| Crystal | Symmetry | Case | Theory | Remark | Result | measured |
|---|---|---|---|---|---|---|
| LuYTa2O8 | C2 | - | revPBE | doubtful | average electron effective mass 1.44 m₀ | - |
| FeSi-type RuSi | P213 | -0.75% biaxial strain in the (001) plane | rSCAN | - | calculated direct gap E_g,dir 0.384 eV | unstrained RuSi (P213): band gap = 0.26 eV (electrical transport) |
| hafnium zirconium tin oxide HfZr2SnO8 | P-4m2, No. 115 | - | MACE-MPA-0 (machine-learned potential) | - | lowest zone-center optical phonon frequency (negative if imaginary) -82.11 cm⁻¹ | - |
| SbNbS4 | P-6m2 | - | rVV10 | - | elastic stiffness coefficient c33 45.51 GPa; elastic stiffness coefficient c44 3.22 GPa | - |